Computed values

crystal, symmetry, case, theory, calculated band gap [eV], expt.
AlZnBaSi₂, I4̄m2, -, vdW-DF3-opt1, 0.0, -
Al₂CuAg₃, P3m1, -, HSE12s+SOC, 0.0, -
Zn₃HgMgS₅, R3m, -, mBJ, 2.1, -
BeHg₂CdTe₄, I4̄, -, SG4, 0.5, -
CuScO₂, C2/m, -, HSE06, 3.7, CuScO2 (phase not stated): optical gap = 3.3 eV
AlCuScLi, F4̄3m, -, HSE12s, 0.0, -
Al₃B₂As₅, Imm2, "(100) biaxial strain, ε∥ = +3%, ε⊥ = 0", HSE06, 1.3, -
AlZn₂MgCa, I4̄m2, -1.5% isotropic strain within the (001) plane, r2SCAN, 0.0, -
SrCaSe6, P-4, on the lattice of SrCaS6, HSE06, 1.6, -
InAu₄Ag₂, Cm, -, HSE06, 0.0, -
TiSi₃C₄, R3m, at 4 GPa, HSE06, 1.8, -
Ba2SrNAs, P4/mmm, -, HSE06, 0.4, -
ZnSiN2, I-42d, -, DD-r2SCANH, 5.2, -
selenium dioxide, Pmc2₁, uniaxial strain ∥ [010]: +2%, HSE06+D3, 5.2, -
TaCoCuAl, Pmm2, -, HSE12, 0.0, -
ZnCdSSe, P6̄m2, -, mBEEF, 0.7, "Cd0.5Zn0.5S0.5Se0.5 (wurtzite, P63mc): band gap = 2.43 eV (film, 300 K, optical transmission)"